When LiZnN (F-43m) is measured, the volume is 9.67 Å³/atom (diffraction). According to WC, Nowotny–Juza lithium zinc nitride has an atomic volume of 10 Å^3/atom.
At the DFT (PBEsol) level, wurtzite aluminium nitride shows a harmonic mean of the directional hole effective masses of 0.656 m0.
According to DFT-LDA, Li3Sb (Fm-3m) (-0.5% uniaxial strain along [111]) has a strain energy of 0.180 meV/atom and a uniaxial stress (+ tensile, − compressive) of -0.557 GPa.
Experiment gives unstrained ZnSe (F-43m) a band gap of 2.69 eV (free-exciton photoluminescence at room temperature). According to PBE+D3, zinc-blende ZnSe (F-43m) (-2.4% biaxial strain in the (001) plane) has a theoretical bandgap of 1.3 eV.